rigid-ion Morse (force field) run on Sr4Sn3O10 [I4/mmm], +1.6% biaxial strain in the (100) plane finished: volume per atom = 14.4 Å^3/atom
PBEsol run on TaCoNi2 [Amm2], -1.5% biaxial strain in the (001) plane finished: volume per atom = 11.5 Å^3/atom
SevenNet-l3i5 (machine-learned potential) run on TaCoCu4 [#216] finished: volume per atom = 12.5 Å^3/atom
rev-vdW-DF2 run on HfZr3STe7 [P3m1], -0.8% biaxial strain in the (0001) plane finished: volume per atom = 28.6 Å^3/atom
MACE-MPA-0 (machine-learned potential) run on Sr2Ni2SnSi3 [#8], uniaxial strain ε = -0.75% along [100] finished: volume per atom = 20.0 Å^3/atom
r2SCAN+rVV10 run on tungsten(VI) oxytetrabromide [#79] finished: volume per atom = 26.2 Å^3/atom
PBEsol run on Y3Sc3RhPbSi [#174], -2.4% equibiaxial strain in (0001) finished: volume per atom = 22.7 Å^3/atom
r2SCAN run on SrTa4O11 [#182], uniaxial strain ε = +1% along [1-100] finished: volume per atom = 13.2 Å^3/atom [observed: unstrained SrTa4O11 (P6322): volume = 13.05 Å³/atom (295 K, diffraction)]
PET-OMat-S (machine-learned potential) run on MgHf2Ni4Al [P312] finished: volume per atom = 14.8 Å^3/atom
MACE-MPA-0 (machine-learned potential) run on HfSn3S7Se [#160], -0.8% equibiaxial strain in (0001) finished: volume per atom = 24.2 Å^3/atom
r2SCAN run on Rh4NiAl5 [#123] finished: volume per atom = 12.9 Å^3/atom
PBEsol run on TaNb3Pt4Si4 [#6] finished: volume per atom = 15.0 Å^3/atom
LDA run on Mg2SeS [#115] finished: volume per atom = 24.0 Å^3/atom
PET-MAD-S 1.6 (machine-learned potential) run on SrCaIrAuIn4 [P1] finished: volume per atom = 23.9 Å^3/atom
r2SCAN+D3(BJ) run on ReNb2S3Se3 [P3m1] finished: volume per atom = 19.9 Å^3/atom
PBEsol run on Ca6SnSiO2 [P4/mmm] finished: volume per atom = 21.1 Å^3/atom